Calculated properties

Task: estimate the HISS result for wolframite-type MgMoO₄ (010) (5.7 Å thick film).
Answer: E_vac − E_VBM 8.90 eV

Task: estimate the r2SCAN result for a Sb substitutional on Cu in NaTl₃Cu₄Te₂O₁₂ (C2/m) (1/8 substitution) (remark: not the ground state; doubtful).
Answer: substitution energy 0.36 eV

Q: What does PBEsol give for MnFe2PtNi4 (Amm2)?
A: The electronic density of states near the Fermi level (within about 0.4 eV) is 0.974 states/eV per atom, the spin polarization ratio near the Fermi energy is -11.87 %, the G_VRH is 97.83 GPa, the Young's modulus (Voigt–Reuss–Hill average) is 253.9 GPa, the Γ-point frequency of the computational cell's topmost phonon branch is 293.9 cm-1 and the maximum local spin moment is 3.067 Bohr magnetons.

Q: What does HSE06 give for TiIrGe (001) (Pnma) (7.3 Å thick film)?
A: The E_vac − E_F is 4.19 eV.

Q: What does HSE06 give for a Cl substitutional on S (site 4 of 4) in Cd₄HgS₄Se (P1) (1/16 substitution) (remark: doubtful: it includes the strain energy of another functional's geometry)?
A: The substitution energy is 0.31 eV.

Task: estimate the SevenNet-l3i5 (machine-learned potential) result for a neutral Al vacancy in Al2Si2O7 (P21/c) (44-atom cell, from the pure elements).
Answer: formation energy E_f 12.03 eV

Q: What does PBEsol give for a neutral As monovacancy in Bi₃AsS₃ (P2₁/m) (supercell size: 28 atoms, reference: pure elements)?
A: The formation energy E_f is 1.29 eV.

Q: What does LDA give for a Ru substitutional on Rh (11-fold site) in SrRh₆Sb₃As (P6̄m2) (1/18 substitution)?
A: The electronic density of states near the Fermi level (within about 0.4 eV) is 0.481 states/eV per atom.

Q: What does rVV10 give for ZrTaSn2Se8 (P2/m)?
A: The electronic density of states near the Fermi level (within about 0.4 eV) is 0.346 states/eV per atom, the G_VRH is 16.48 GPa, the Young's modulus (Voigt–Reuss–Hill average) is 42.51 GPa and the ν_H is 0.290.

Q: What does PET-MAD-S 1.6 (machine-learned potential) give for ScTi₄Rh₅ (P4/mmm)?
A: The atomic volume is 15.2 A^3/atom.

Task: estimate the r2SCAN result for La₂LuScO₆ (112̄0) (P6̄m2) (7.5 Å thick film).
Answer: E_vac − E_VBM 4.69 eV

Task: estimate the PBEsol result for a neutral As-on-P antisite in AlB3PAs3 (Pm) (32-atom cell).
Answer: electronic density of states near the Fermi level (within about 0.4 eV) 0.062 states/eV per atom

Task: estimate the r2SCAN result for Pd₂Au₆Al (100) (C2/m) (21.1 Å thick film).
Answer: surface energy σ 1.03 J/m^2

Task: estimate the r2SCAN result for a neutral Si monovacancy (4-fold site) in EuRhSi₃ (I4mm) (25-atom supercell).
Answer: electronic density of states near the Fermi level (within about 0.4 eV) 1.218 states/eV per atom, spin polarization ratio near the Fermi energy 71.39 %, total spin magnetic moment of the cell 33.79 Bohr magnetons and maximum local spin moment 6.383 Bohr magnetons

Task: estimate the r²SCAN+D3(BJ) result for Sn substituting for Ga in GaVO4 (Cmcm) (1 in 6).
Answer: substitution energy 1.84 eV

Task: estimate the r2SCAN result for RbPO₃ (P2₁/c).
Answer: E_form -2.45 eV/atom
Experimentally, it has a formation enthalpy of -1237 kJ/mol (298.15 K, National Bureau of Standards evaluation of decomposition pressures).

Q: What does MS1 give for In₅AlP₂As₄ (P1)?
A: The calculated widest band gap in the vicinity of the Fermi level is 0.586 eV and the calculated occupied-unoccupied gap is 0.586 eV.

Q: What does HSE06 give for an Al substitutional on As in Cu₃AsTe₄ (Pmn2₁) (1/4 substitution)?
A: The substitution energy is -1.27 eV.

Q: What does PET-OMat-S (machine-learned potential) give for the (110) surface of NiCuAl2 (Fm-3m) (10.3 Å film)?
A: The surface energy σ is 1.24 J/m^2.

Task: estimate the PBEsol result for Te substituting for S (next to 2 S) in KTlS3 (Cc) (1 in 18).
Answer: lattice parameter a 7.104 angstrom, b 10.10 angstrom, unit-cell edge length c 7.202 angstrom, ⟨d⟩ from the doped site to its 2 NNs 2.454 angstrom and per-atom volume change ΔV/V_0 1.750 %

Q: What does LDA give for Ga₇N₃As₄ (R3)?
A: The calculated widest band gap in the vicinity of the Fermi level is 0.401 eV and the calculated occupied-unoccupied gap is 0.401 eV.

Task: estimate the LDA result for a neutral Ti-on-Sc antisite (site 1 of 2) in Sc₃TiN₄ (Cmmm) (32-atom supercell).
Answer: electronic density of states near the Fermi level (within about 0.4 eV) 0.220 states/eV per atom

Task: estimate the HSEsol result for Pb₃ZnSTe₃ (010) (Amm2) (11.8 Å thick film) (remark: doubtful: it includes the strain energy of another functional's geometry).
Answer: surface energy σ 0.25 J/m^2

Task: estimate the HSE06 result for AuAgS₄ (P2/c).
Answer: calculated widest band gap in the vicinity of the Fermi level 1.050 eV and calculated occupied-unoccupied gap 1.050 eV

Task: estimate the HSE03 result for Rh2Pd3 (R-3m).
Answer: calculated band gap 0.00 eV

Task: estimate the PBEsol result for a Mo substitutional on Ge in ZnGeO₃ (Pnma) (1/8 substitution).
Answer: substitution energy 0.26 eV

Q: What does HLE16 give for a neutral I-on-Te antisite in K2TeBr4I2 (I4/m) (36-atom cell)?
A: The total spin magnetic moment of the cell is 1.007 Bohr magnetons and the maximum local spin moment is 0.268 Bohr magnetons.

Q: What does PBEsol give for InAlSb2 (R3m) (under -1% of biaxial strain in the (0001) plane ({111} on the underlying cubic axes))?
A: The lattice parameter a is 4.440 angstrom and the unit-cell edge length c is 22.08 angstrom.

Q: What does LDA (VWN) give for a thin (001)-oriented layer of YMnGe (slab thickness of about 14 Å, indexed in the ordered cell, Y atoms nearest the surface replaced with La)?
A: The electronic density of states near the Fermi level (within about 0.2 eV) is 0.743 states/eV per atom, the spin polarization ratio near the Fermi energy is -43.70 % and the maximum local spin moment is 1.988 Bohr magnetons.

Q: What does LDA give for AlIn₃Se₄ (Cm) (remark: doubtful: it includes the strain energy of another functional's geometry)?
A: The E_mix (ref. InSe and AlSe, both R3m) is 1.31 meV per atom.

Q: What does vdW-DF-cx give for Pt8AgAu (P2/m) (remark: doubtful: it includes the strain energy of another functional's geometry)?
A: The E_form is 0.01 eV/atom.

Q: What does HSE06 give for the (111) surface of Mg2RuH6 (Fm-3m) (7.6 Å film)?
A: The E_vac − E_VBM is 6.11 eV.